Calculated properties

[r²SCAN] NiCo2Rb2S4 (space group Fmmm, No. 69), point defect Fe_Ni, site fraction 1/4: total magnetic moment per cell = 10 Bohr magnetons, largest single-site spin moment (m_max) = 2.161 Bohr magnetons
[GGA-PBEsol] BiZnBa2Sb (space group Cmc21, No. 36): alloy formation enthalpy from the Cmc21 parent compounds Ba2ZnBi2 and Ba2ZnSb2 = -0.526 meV per atom
[DFT-LDA] HfGeO4 (space group I41/amd): enthalpy of formation = -2.97 eV per atom
[GGA-PBEsol] AgPd2Sr2(100) slab (space group P4/mbm, No. 127), thickness t = 18.5 Å: computed electronic band gap = 0.00 eV
[r²SCAN] Sn3AsTe2(001) slab (space group C2/m, No. 12), thickness t = 19.7 Å: surface energy per unit area = 0.21 J/m2
[GGA-PBEsol] Mn2ScYCSi2 (space group Cm, No. 8): density of states N(E) averaged over approximately EF ± 0.4 eV = 0.658 states/eV per atom, spin polarization around the Fermi energy = -0.63 %, largest single-site spin moment (m_max) = 0.728 Bohr magnetons
[GGA-PBEsol] ZnZr2N(001) slab (space group Cmcm, No. 63), thickness t = 6.6 Å: vacuum work function = 3.53 eV
[Hartree-Fock] Ca2C3 (space group Pnnm): bulk modulus B = 62 GPa [measured: Ca2C3 (monoclinic C2/m): bulk modulus = 84 GPa (synchrotron powder XRD on decompression)]